According to r2SCAN+D3(BJ), the (11-20) facet of As2 Hf1 Mg1 (R-3m) (7.6 Å thick film) has an ionization potential of 4.64 eV.

In the lab, GeP (C2/m) shows a volume of 20.75 Å³/atom (90 K, diffraction). According to MACE-MPA-0+D3(BJ) (machine-learned potential), GeP (P-3m1) has a volume of 19.9 Å³ per atom.

According to HSE06, a tantalum dopant on a niobium site (Ta$_{Nb}$) in B6 Nb2 Ti1 V2 (Cmmm) (substitution level 1/8) has a density of states within about 0.4 eV of the Fermi level of 0.187 states/eV per atom.

At the r2SCAN level, Co1 Ru3 Si4 Y2 (P-4m2) shows a lattice constant a of 4.081 Å and a lattice constant c of 9.644 Å.

At the PBEsol level, the (001) facet of Ga1 Pt2 Si1 (P2$_{1}$/m) (18.7 Å thick film) shows a density of states within about 0.2 eV of the Fermi level of 0.301 states/eV per atom.

According to r2SCAN, Ag6 Cs1 Rb1 S3 Te1 (Cm) has a bulk modulus of 13 GPa.

According to HSE06, a zinc dopant on a gold site (ZnAu) in Au1 La1 O3 (P2$_{1}$/m) (substitution level 1/6) has a theoretical widest gap near the Fermi level of 1.986 eV, a theoretical gap between filled and empty levels of 1.241 eV, a net spin moment of the cell of 1 μB and a largest spin moment on one atom of 0.259 μB.

At the r2SCAN level, an yttrium dopant on a strontium site (YSr) in double perovskite strontium aluminum tantalate (25% Y doping) shows a lattice constant a of 7.757 Å, a mean distance from the doped site to its 12 nearest neighbours of 2.704 Å and a change in volume per atom of -1.144 %.